r2SCAN run on NbNi2 (Cmcm, orthorhombic), +0.8% biaxial strain in the (001) plane finished: longest distance from Ni to its first shell of neighbours = 2.935 Å, strain normal to the (001) plane = -0.749 %
PBEsol0 run on InBNP (P3m1), at 5 GPa finished: calculated smallest direct gap = 1.504 eV
mBJ run on K3TaTe4 (I-43m) finished: hole mass (harmonic mean over directions) = 0.892 m_e
PBEsol run on Zn3PI3 (Pm, monoclinic), -3.6% uniaxial strain along [100], other dimensions held finished: energy relative to the unstrained cell = 8.097 meV/atom, uniaxial stress, positive in tension = -2.588 GPa
HSE06 run on ZrCr2SiC4 (P3m1, trigonal), on the lattice of TiCr2SiC4 finished: density of states within about 0.2 eV of the Fermi level = 0.152 states/eV per atom
PET-OMAD-S (machine-learned potential) run on ordered Mg0.2Zn0.8O (I4/mmm, tetragonal), -0.75% biaxial strain in the (100) plane finished: mean lattice thermal conductivity at 300 K = 8.071 W/(m K), lattice thermal conductivity across the c axis at 300 K = 8.644 W/(m K), mean lattice thermal conductivity at 300 K with a single isotope of each element = 8.150 W/(m K)
PBEsol run on LiTaOsSi (F-43m, cubic) finished: volume = 13.7 Å³/atom
MACE-MPA-0 (machine-learned potential) run on Y2CoNiB2N2 (P-4m2, tetragonal) finished: volume = 11.4 Å³/atom
PBEsol run on Ba2Ag2O3 (C2/m) finished: bulk modulus = 50 GPa
PBEsol run on MgHf3N4 (Pm-3m, cubic) finished: bulk modulus = 266 GPa
PBEsol run on CaAuF5 (P-1, triclinic) finished: lowest optical phonon at the zone centre (negative if imaginary) = 65.95 cm⁻¹, mean electronic relative permittivity = 2.320, long-wavelength refractive index (mean over directions) = 1.523
r2SCAN run on LaScO3 (P21/m, monoclinic) finished: calculated smallest direct gap = 4.368 eV; vs measured: LaScO3 (Pnma): band gap 6.0 eV (onset of optical conductivity)
PBEsol run on Hf3Fe2Ni (P4/mmm, tetragonal) finished: density of states within about 0.4 eV of the Fermi level = 0.791 states/eV per atom
r2SCAN run on HfAl5 (Cmmm, orthorhombic), +2% uniaxial strain along [001] finished: lowest optical phonon at the zone centre (negative if imaginary) = 161.7 cm⁻¹
MACE-MPA-0+D3(BJ) (machine-learned potential) run on CsLiSnBr2Cl4 (C2, monoclinic) finished: volume = 33.1 Å³/atom
PBEsol run on Ni2In2SnSb (P-4m2), on the lattice of Au2In2SnSb finished: phonon-limited resistivity at 300 K = 47.8 μΩ cm
DD-r2SCANH run on lithium niobate-type MgTiO3, +2% biaxial strain in the (10-10) plane finished: calculated smallest direct gap = 6.032 eV; vs measured: unstrained MgTiO3 (geikielite, R-3): band gap 3.7 eV
PET-OMAD-S+D3(BJ) (machine-learned potential) run on CsAgCaH4 (I4mm, tetragonal) (remark: doubtful: it relaxed to a cell whose proportions differ from the given one's by over 8%; without LO-TO splitting) finished: highest zone-center phonon frequency = 1547 cm-1
vdW-DF2 run on ordered Ge0.125Si0.875 (R3, rhombohedral) finished: density of states within about 0.2 eV of the Fermi level = 0.034 states/eV per atom
HSE06 run on CaAs2O6 (P-31m, trigonal) finished: calculated smallest direct gap = 5.960 eV
rev-vdW-DF2 run on Ba2InSn3 (Cm, monoclinic) finished: calculated band gap = 0.00 eV
PBEsol run on Ba4Zn (I4/mmm, tetragonal) finished: density of states within about 0.2 eV of the Fermi level = 1.554 states/eV per atom, shear modulus (Hill average) = 7.43 GPa, Young's modulus (Hill average) = 18.38 GPa, elastic constant C11 = 29.62 GPa, elastic constant C12 = 3.19 GPa, elastic constant C13 = 5.87 GPa
HSE06 run on Sr2PAt (R-3m) finished: calculated band gap = 2.40 eV
PBEsol run on Zn2SnS2Se (P3m1, trigonal) finished: hole mass (harmonic mean over directions) = 0.329 m_e